DFT (r2SCAN) predicts that fcc gallium has a volume of 17.8 Å3/atom. As measured, Ga (Cmcm) has a volume of 18.68 Å³/atom (257 K, diffraction).